DFT results

Experimentally, unstrained PtSe2 (P-3m1) has a volume of 20.18 Å³/atom (diffraction).
Task: estimate the vdW-DF2 result for sudovikovite (platinum(IV) selenide) (+1.5% uniaxial deformation along [11-20]).
Answer: volume 25.1 Å³/atom